Computed values

| crystal | symmetry | case | theory | remark | result | measured |
|---|---|---|---|---|---|---|
| Hg4Zn2Se5Te | P3m1 | - | PET-MAD-S 1.6 (machine-learned potential) | without LO-TO splitting | highest Γ-point phonon frequency 209 cm-1 | - |
| wurtz-stannite Cu2CdSiSe4 | - | - | PBEsol | - | average volume per atom 22 Å^3/atom | - |
| Fe3Sn2 | R-3m | -1.5% biaxial strain in the (0001) plane | mBEEF | - | magnetization M 1.3 Bohr magnetons per atom | unstrained Fe3Sn2 (R-3m): net moment 1.18 μB/atom (roughly, at 5 K) |
| Mg2GdPt9 | R-3m | on the lattice of Mg2GdNi9 | PBEsol+SOC | - | density of states N(E) averaged over approximately E_F ± 0.4 eV 0.489 states/eV per atom; largest on-site spin moment 6.685 μ_B; largest orbital moment magnitude on any atom 0.057 μ_B | - |
| CsVAs2O7 | C2 | +1.5% biaxial strain in the (010) plane | PET-OMat-S (machine-learned potential) | - | average volume per atom 20 Å^3/atom | - |
| ZnSnBr6 | R-3 | - | PET-MAD-S 1.6 (machine-learned potential) | without LO-TO splitting | highest Γ-point phonon frequency 193 cm-1 | - |
| CeGa | Cmcm | - | PBEsol | - | maximum first-shell bond length around gallium 2.573 angstrom | - |
| uranium nitride chloride | P4/nmm | +3% uniaxial strain along [001] | optB86b-vdW+U+SOC | - | largest on-site spin moment 1.457 μ_B; largest orbital moment magnitude on any atom 1.607 μ_B | - |
| Cr2AuSe4 | Fd-3m | spins parallel | r²SCAN | - | largest on-site spin moment 2.897 μ_B | - |
| Ni2CuSn | Pmmn | - | PET-OMat-S (machine-learned potential) | - | bulk modulus K 150 GPa | - |
| HfO3 | Cmcm | - | r2SCAN+D3(BJ) | - | average volume per atom 12 Å^3/atom | - |
| Zr2Co2Ni | Immm | +1.6% biaxial strain in the (001) plane | PBEsol | - | average volume per atom 15 Å^3/atom | - |
| NaLiScSbS4 | P2/m | - | PBEsol | - | hole effective mass (harmonic mean over directions) 0.297 m0 | - |
| Ti6Sn2As | P-62m | - | PBEsol | - | average volume per atom 17 Å^3/atom | - |
| CoRu2Sb | Fm-3m | +2% biaxial strain in the (111) plane | HSE06 | - | theoretical band gap E_g 0.0 eV | - |
| La4GeZrO10 | Amm2 | - | rSCAN | - | hole effective mass (harmonic mean over directions) 3.339 m0 | - |